Calculated properties

In5GaAsSb5 in Cm by PET-OMat-S (machine-learned potential) -> polycrystalline shear modulus in the Voigt-Reuss-Hill approximation 19.49 GPa, isotropic Young's modulus in the Voigt–Reuss–Hill (VRH) scheme 50.03 GPa, max. Γ phonon freq. (computed cell) 193.5 cm^-1, enthalpy of mixing ΔH$_{mix}$ from the Cm end members Ga$_{6}$AsSb$_{5}$ and In$_{6}$AsSb$_{5}$ 15.68 meV per atom, Hill-averaged Poisson ratio 0.284, Vickers hardness (empirical model) 2.943 GPa
In2Al2P3As in Cmm2 by PBE+D3(BJ)-ATM -> polycrystalline shear modulus in the Voigt-Reuss-Hill approximation 36.45 GPa, isotropic Young's modulus in the Voigt–Reuss–Hill (VRH) scheme 93.72 GPa, Hill-averaged Poisson ratio 0.285, Vickers hardness (empirical model) 5.504 GPa, polycrystalline longitudinal sound velocity 5.508 km/s, shear sound speed (polycrystalline) 3.018 km/s
ferroelectric NbLiO$_{3}$ by MACE-MPA-0 (machine-learned potential) -> polycrystalline shear modulus in the Voigt-Reuss-Hill approximation 43.51 GPa, isotropic Young's modulus in the Voigt–Reuss–Hill (VRH) scheme 113.1 GPa, elastic stiffness coefficient c$_{11}$ 171.0 GPa, elastic stiffness coefficient c$_{12}$ 58.21 GPa, elastic stiffness coefficient c$_{13}$ 50.80 GPa, elastic stiffness coefficient c$_{33}$ 186.8 GPa [observed: shear modulus = 68 GPa, Young's modulus = 170 GPa, C11 = 201.56 GPa (single crystal, constant electric field, ultrasonic), C12 = 53 GPa (single crystal, constant field), C13 = 75 GPa (single crystal, constant field), C33 = 241.18 GPa (single crystal, constant electric field, ultrasonic)]
L12 Au$_{3}$Ag by MACE-MPA-0 (machine-learned potential) -> polycrystalline shear modulus in the Voigt-Reuss-Hill approximation 23.45 GPa, isotropic Young's modulus in the Voigt–Reuss–Hill (VRH) scheme 65.96 GPa, max. Γ phonon freq. (computed cell) 135.1 cm^-1, mixing energy relative to Ag and Au in the Fm$\bar{3}$m structure -41.18 meV per atom, Hill-averaged Poisson ratio 0.406, polycrystalline longitudinal sound velocity 3.041 km/s
Al$_{4}$Ga$_{4}$N$_{5}$P$_{3}$ in Pm, no. 6 by PBE (remark: doubtful) -> polycrystalline shear modulus in the Voigt-Reuss-Hill approximation 71.80 GPa, isotropic Young's modulus in the Voigt–Reuss–Hill (VRH) scheme 180.0 GPa, Hill-averaged Poisson ratio 0.253, Vickers hardness (empirical model) 10.84 GPa
CdZnSSe in Pmm2 by PBE -> polycrystalline shear modulus in the Voigt-Reuss-Hill approximation 21.61 GPa, isotropic Young's modulus in the Voigt–Reuss–Hill (VRH) scheme 57.35 GPa, Hill-averaged Poisson ratio 0.327, polycrystalline longitudinal sound velocity 4.164 km/s, shear sound speed (polycrystalline) 2.111 km/s, elastic Debye temperature θ$_{D}$ 241.8 K
Ta$_{2}$YLaO$_{8}$ in C2, no. 5 by MACE-MPA-0 (machine-learned potential) -> polycrystalline shear modulus in the Voigt-Reuss-Hill approximation 61.23 GPa, isotropic Young's modulus in the Voigt–Reuss–Hill (VRH) scheme 160.1 GPa, max. Γ phonon freq. (computed cell) 773.9 cm^-1, Hill-averaged Poisson ratio 0.307, polycrystalline longitudinal sound velocity 5.434 km/s, shear sound speed (polycrystalline) 2.869 km/s
TaTiSiGe in Cm, no. 8 by PET-OMat-S (machine-learned potential) -> polycrystalline shear modulus in the Voigt-Reuss-Hill approximation 56.95 GPa, isotropic Young's modulus in the Voigt–Reuss–Hill (VRH) scheme 150.7 GPa, Hill-averaged Poisson ratio 0.323, polycrystalline longitudinal sound velocity 5.068 km/s, shear sound speed (polycrystalline) 2.593 km/s, elastic Debye temperature θ$_{D}$ 342.1 K
Cu2AlN2I in I-4m2 by PET-OMAD-S (machine-learned potential) -> polycrystalline shear modulus in the Voigt-Reuss-Hill approximation 41.68 GPa, isotropic Young's modulus in the Voigt–Reuss–Hill (VRH) scheme 113.2 GPa, elastic stiffness coefficient c$_{11}$ 222.1 GPa, elastic stiffness coefficient c$_{12}$ 155.3 GPa, elastic stiffness coefficient c$_{13}$ 89.45 GPa, elastic stiffness coefficient c$_{33}$ 145.8 GPa
SnHf$_{3}$Si$_{2}$Ge$_{2}$O$_{16}$ in Pmm2, no. 25 by MACE-MPA-0 (machine-learned potential) -> polycrystalline shear modulus in the Voigt-Reuss-Hill approximation 112.3 GPa, isotropic Young's modulus in the Voigt–Reuss–Hill (VRH) scheme 286.5 GPa, max. Γ phonon freq. (computed cell) 808.8 cm^-1, enthalpy of mixing ΔH$_{mix}$ from the Immm end members Sn$_{2}$SiGeO$_{8}$ and Hf$_{2}$SiGeO$_{8}$ 1.193 meV per atom
Y$_{7}$LaO$_{8}$H$_{8}$ in P4mm, no. 99 by MACE-MPA-0 (machine-learned potential) -> polycrystalline shear modulus in the Voigt-Reuss-Hill approximation 66.71 GPa, isotropic Young's modulus in the Voigt–Reuss–Hill (VRH) scheme 167.1 GPa, max. Γ phonon freq. (computed cell) 1128 cm^-1, enthalpy of mixing ΔH$_{mix}$ from the P4/nmm end members LaOH and YOH 6.525 meV per atom, Hill-averaged Poisson ratio 0.253, polycrystalline longitudinal sound velocity 6.474 km/s
ordered InSe$_{0.5}$S$_{0.5}$ in Pmn2$_{1}$, no. 31 by PET-OMat-S+D3(BJ) (machine-learned potential) (remark: doubtful: it relaxed to a cell whose proportions differ from the given one's by over 8%) -> polycrystalline shear modulus in the Voigt-Reuss-Hill approximation 17.47 GPa, isotropic Young's modulus in the Voigt–Reuss–Hill (VRH) scheme 44.27 GPa, Hill-averaged Poisson ratio 0.267, polycrystalline longitudinal sound velocity 3.084 km/s, shear sound speed (polycrystalline) 1.739 km/s, elastic Debye temperature θ$_{D}$ 198.4 K
NiRu$_{5}$ in Pmn2$_{1}$, no. 31 by PET-OMat-S (machine-learned potential) -> polycrystalline shear modulus in the Voigt-Reuss-Hill approximation 150.2 GPa, isotropic Young's modulus in the Voigt–Reuss–Hill (VRH) scheme 382.1 GPa, Hill-averaged Poisson ratio 0.272, polycrystalline longitudinal sound velocity 6.405 km/s, shear sound speed (polycrystalline) 3.586 km/s, elastic Debye temperature θ$_{D}$ 500.8 K
Co$_{2}$PBr in P$\bar{6}$m2, no. 187 by PET-OMat-S (machine-learned potential) -> polycrystalline shear modulus in the Voigt-Reuss-Hill approximation 27.63 GPa, isotropic Young's modulus in the Voigt–Reuss–Hill (VRH) scheme 76.34 GPa, elastic stiffness coefficient c$_{11}$ 182.8 GPa, elastic stiffness coefficient c$_{12}$ 71.16 GPa, elastic stiffness coefficient c$_{13}$ 63.87 GPa, elastic stiffness coefficient c$_{33}$ 204.0 GPa
InGaSeTe in P3m1 by MACE-MPA-0+D3(BJ) (machine-learned potential) -> polycrystalline shear modulus in the Voigt-Reuss-Hill approximation 14.72 GPa, isotropic Young's modulus in the Voigt–Reuss–Hill (VRH) scheme 37.88 GPa, elastic stiffness coefficient c$_{11}$ 63.19 GPa, elastic stiffness coefficient c$_{12}$ 21.90 GPa, elastic stiffness coefficient c$_{13}$ 13.67 GPa, elastic stiffness coefficient c$_{33}$ 46.19 GPa
VZr$_{2}$N$_{3}$ in P$\bar{3}$m1, no. 164 by MACE-MPA-0 (machine-learned potential) -> polycrystalline shear modulus in the Voigt-Reuss-Hill approximation 115.2 GPa, isotropic Young's modulus in the Voigt–Reuss–Hill (VRH) scheme 299.0 GPa, elastic stiffness coefficient c$_{11}$ 386.5 GPa, elastic stiffness coefficient c$_{12}$ 164.7 GPa, elastic stiffness coefficient c$_{13}$ 180.5 GPa, elastic stiffness coefficient c$_{33}$ 389.8 GPa
Sc2MnS3 in Immm by PET-OMat-S (machine-learned potential) (remark: not the ground state) -> polycrystalline shear modulus in the Voigt-Reuss-Hill approximation 39.48 GPa, isotropic Young's modulus in the Voigt–Reuss–Hill (VRH) scheme 105.3 GPa, max. Γ phonon freq. (computed cell) 313.7 cm^-1, enthalpy of mixing ΔH$_{mix}$ from the Fm$\bar{3}$m end members ScS and MnS -12.28 meV per atom, Hill-averaged Poisson ratio 0.333, polycrystalline longitudinal sound velocity 6.438 km/s
3R-MoS2 in R3m by GFN1-xTB (tight binding) (remark: doubtful: it relaxed to a cell whose proportions differ from the given one's by over 8%) -> polycrystalline shear modulus in the Voigt-Reuss-Hill approximation 26.23 GPa, isotropic Young's modulus in the Voigt–Reuss–Hill (VRH) scheme 67.54 GPa, elastic stiffness coefficient c$_{11}$ 151.2 GPa, elastic stiffness coefficient c$_{12}$ 44.15 GPa, elastic stiffness coefficient c$_{13}$ 12.45 GPa, elastic stiffness coefficient c$_{33}$ 75.32 GPa [observed: C33 = 48.32 GPa (3-layer polytype, Raman interlayer breathing modes); MoS2 (phase not stated): Young's modulus = 270 GPa (2D material)]
ordered LiGaSe$_{1.5}$S$_{0.5}$ in Cm, no. 8 by PET-OMAD-S (machine-learned potential) -> polycrystalline shear modulus in the Voigt-Reuss-Hill approximation 15.64 GPa, isotropic Young's modulus in the Voigt–Reuss–Hill (VRH) scheme 41.16 GPa, max. Γ phonon freq. (computed cell) 460.9 cm^-1, enthalpy of mixing ΔH$_{mix}$ from the R3m end members LiGaS$_{2}$ and LiGaSe$_{2}$ 28.16 meV per atom, Hill-averaged Poisson ratio 0.316, polycrystalline longitudinal sound velocity 3.821 km/s
ordered Hg$_{0.5}$Zn$_{0.5}$S$_{0.5}$Se$_{0.5}$ in P3m1, no. 156 by r2SCAN+rVV10 -> polycrystalline shear modulus in the Voigt-Reuss-Hill approximation 19.53 GPa, isotropic Young's modulus in the Voigt–Reuss–Hill (VRH) scheme 53.19 GPa, elastic stiffness coefficient c$_{11}$ 88.36 GPa, elastic stiffness coefficient c$_{12}$ 51.30 GPa, elastic stiffness coefficient c$_{13}$ 45.23 GPa, elastic stiffness coefficient c$_{33}$ 119.5 GPa
Cd2Hg3ZnSe6 in Cm by PET-MAD-S 1.6 (machine-learned potential) -> polycrystalline shear modulus in the Voigt-Reuss-Hill approximation 15.19 GPa, isotropic Young's modulus in the Voigt–Reuss–Hill (VRH) scheme 41.28 GPa, Hill-averaged Poisson ratio 0.359
PdSeS in P21/c by PET-OMAD-S (machine-learned potential) -> polycrystalline shear modulus in the Voigt-Reuss-Hill approximation 19.63 GPa, isotropic Young's modulus in the Voigt–Reuss–Hill (VRH) scheme 50.22 GPa, Hill-averaged Poisson ratio 0.279, polycrystalline longitudinal sound velocity 3.270 km/s, shear sound speed (polycrystalline) 1.810 km/s, elastic Debye temperature θ$_{D}$ 220.8 K
NiCoGeSi in Pmc2$_{1}$, no. 26 by MACE-MPA-0 (machine-learned potential) -> polycrystalline shear modulus in the Voigt-Reuss-Hill approximation 65.94 GPa, isotropic Young's modulus in the Voigt–Reuss–Hill (VRH) scheme 173.8 GPa, Hill-averaged Poisson ratio 0.318, polycrystalline longitudinal sound velocity 5.870 km/s, shear sound speed (polycrystalline) 3.035 km/s, elastic Debye temperature θ$_{D}$ 434.0 K
Mg5Cd in P-62m by PET-MAD-S 1.6 (machine-learned potential) -> polycrystalline shear modulus in the Voigt-Reuss-Hill approximation 20.65 GPa, isotropic Young's modulus in the Voigt–Reuss–Hill (VRH) scheme 53.00 GPa, max. Γ phonon freq. (computed cell) 260.4 cm^-1, mixing energy relative to Cd and Mg in the P63/mmc structure -42.36 meV per atom, Hill-averaged Poisson ratio 0.283, polycrystalline longitudinal sound velocity 4.804 km/s
Ca$_{6}$As$_{3}$BrCl$_{2}$ in P31m, no. 157 by PET-OMat-S (machine-learned potential) -> polycrystalline shear modulus in the Voigt-Reuss-Hill approximation 8.42 GPa, isotropic Young's modulus in the Voigt–Reuss–Hill (VRH) scheme 23.24 GPa, max. Γ phonon freq. (computed cell) 239.4 cm^-1, enthalpy of mixing ΔH$_{mix}$ from the P3m1 end members Ca$_{2}$AsCl and Ca$_{2}$AsBr 1.991 meV per atom, Hill-averaged Poisson ratio 0.381
ordered In$_{0.4}$Al$_{0.6}$P$_{0.6}$As$_{0.4}$ in R3m, no. 160 by PET-MAD-S 1.6 (machine-learned potential) -> polycrystalline shear modulus in the Voigt-Reuss-Hill approximation 36.34 GPa, isotropic Young's modulus in the Voigt–Reuss–Hill (VRH) scheme 92.56 GPa, elastic stiffness coefficient c$_{11}$ 123.6 GPa, elastic stiffness coefficient c$_{12}$ 44.58 GPa, elastic stiffness coefficient c$_{13}$ 35.15 GPa, elastic stiffness coefficient c$_{33}$ 136.3 GPa
BiSb$_{3}$Te$_{6}$ in Pm, no. 6 by PET-MAD-S 1.6+D3(BJ) (machine-learned potential) -> polycrystalline shear modulus in the Voigt-Reuss-Hill approximation 16.23 GPa, isotropic Young's modulus in the Voigt–Reuss–Hill (VRH) scheme 40.70 GPa [observed: Bi0.5Sb1.5Te3 (alloy, R-3m): shear modulus = 21.1 GPa (initial sample before powdering, 4 mass% excess Te, ultrasonic), Young's modulus = 48 GPa (polycrystal, ball milled, spark plasma sintered, grain size about 0.5 um, PEM)]
Al$_{3}$Ni$_{2}$Rh in C2/m, no. 12 by MACE-MPA-0 (machine-learned potential) -> polycrystalline shear modulus in the Voigt-Reuss-Hill approximation 67.93 GPa, isotropic Young's modulus in the Voigt–Reuss–Hill (VRH) scheme 180.7 GPa
ordered Ta$_{0.5}$Nb$_{0.5}$C in P4/mmm, no. 123 by PET-MAD-S 1.6 (machine-learned potential) -> polycrystalline shear modulus in the Voigt-Reuss-Hill approximation 134.9 GPa, isotropic Young's modulus in the Voigt–Reuss–Hill (VRH) scheme 340.2 GPa, enthalpy of mixing ΔH$_{mix}$ from the Fm$\bar{3}$m end members TaC and NbC -10.62 meV per atom
CdGeN$_{2}$ in P3m1, no. 156 by PET-OMat-S (machine-learned potential) -> polycrystalline shear modulus in the Voigt-Reuss-Hill approximation 45.85 GPa, isotropic Young's modulus in the Voigt–Reuss–Hill (VRH) scheme 121.2 GPa, elastic stiffness coefficient c$_{11}$ 157.8 GPa, elastic stiffness coefficient c$_{12}$ 74.50 GPa, elastic stiffness coefficient c$_{13}$ 77.45 GPa, elastic stiffness coefficient c$_{33}$ 275.9 GPa
K6Cl5Br in C2/m by PBEsol -> polycrystalline shear modulus in the Voigt-Reuss-Hill approximation 9.62 GPa, isotropic Young's modulus in the Voigt–Reuss–Hill (VRH) scheme 24.49 GPa
ordered TiSi$_{0.5}$Ge$_{0.5}$ in P2$_{1}$/m, no. 11 by PET-MAD-S 1.6 (machine-learned potential) -> polycrystalline shear modulus in the Voigt-Reuss-Hill approximation 79.60 GPa, isotropic Young's modulus in the Voigt–Reuss–Hill (VRH) scheme 198.4 GPa